Crystal & Space group & System & Theory & Remark & Result & experiment \\
\hline
ZrHfSi$_{2}$O$_{8}$ & C222 & -0.5% [100] uniaxial strain & DFT-PBE & without LO-TO splitting & highest Γ-point phonon frequency 868 1/cm & unstrained ZrHfSi2O8 (alloy, I41/amd): highest zone-centre phonon = 1014 cm⁻¹ (Raman spectroscopy) \\
Ba$_{2}$SrF$_{6}$ & P-3m1 & shear strain of +1.12% between the [0001] and [11-20] directions & optB88-vdW & doubtful & hole eff. mass (directional harmonic avg.) 5.091 m_0 & - \\
LiO$_{3}$Cl & Pnma & - & DFT-r2SCAN & - & average electron effective mass 2.33 m_0 & - \\
Bi2S3 & R-3m & -1.5% biaxial strain in the (0001) plane & r2SCAN+D3(BJ) & - & frequency of the lowest Γ-point optical mode (negative values denote imaginary frequencies) 42.29 1/cm & - \\
Ge$_{7}$Si$_{5}$ & P3m1 & biaxially strained by +3% in the (10-10) plane, cell otherwise fixed & DFT-r2SCAN & - & average nearest-neighbor distance ⟨d$_{NN}$⟩ 2.432 Å; shortest Si–X distance (X in the first shell) 2.410 Å; maximum distance from Si to its first-shell neighbors 2.487 Å & - \\
Ga$_{2}$S$_{3}$ (gallium(III) sulfide) & Imm2 & at 6 GPa & DFT (LDA) & - & cell length a 3.517 Å; b 10.52 Å; cell length c 4.959 Å; calculated density 4.267 g/cm3; average nearest-neighbor distance ⟨d$_{NN}$⟩ 2.205 Å; shortest S–X distance (X in the first shell) 2.172 Å & Ga2S3 (Cc) at ambient pressure: density = 3.6 g/cm³ \\
MoRuPt4Si6 & Pm & - & RPBE & - & near-Fermi-level density of states (DOS, window half-width ≈ 0.4 eV) 0.289 states/eV per atom & - \\
Ru$_{3}$O$_{4}$ & Fd-3m & fixed Fe$_{3}$O$_{4}$ cell & DFT-PBEsol & - & average nearest-neighbor distance ⟨d$_{NN}$⟩ 1.939 Å; average distance from the Ru site to its first coordination shell 1.976 Å & - \\
Al$_{4}$PSb$_{3}$ & Amm2 & - & PET-OMat-S (machine-learned potential) & - & mean atomic volume 28 Å³/atom & - \\
Al$_{2}$BiLuO$_{6}$ & R3 & +2.4% biaxial strain parallel to (0001) & SevenNet-0 (machine-learned potential) & - & mean atomic volume 11 Å³/atom & - \\
CdGeAs$_{2}$ (cadmium germanium arsenide) & I-42d & fixed CdSiAs$_{2}$ cell & DFT-PBEsol & - & frequency of the lowest Γ-point optical mode (negative values denote imaginary frequencies) 31.16 1/cm & - \\
ε-Cu3Sn & Pmmn & -1% uniaxial strain along [001] & PBE+D3(BJ) & - & near-Fermi-level density of states (DOS, window half-width ≈ 0.2 eV) 0.265 states/eV per atom & - \\
AlBN$_{2}$ & P3m1 & -1.5% biaxial strain parallel to (0001) & PET-OMat-S (machine-learned potential) & - & elastic strain energy 7.235 meV/atom; mean in-plane stress (negative in compression) -9.603 GPa & - \\
PbHfSr$_{2}$O$_{6}$ & P4/mmm & - & DFT-PBE & - & formation energy per atom -2.4 eV atom⁻¹ & - \\
ZnMgO$_{2}$ & P3m1 & - & rigid-ion Morse (force field) & - & mean atomic volume 12 Å³/atom & - \\
HfCaH$_{6}$ & R-3m & - & revPBE & - & computed VBM–CBM gap 0.0 eV & - \\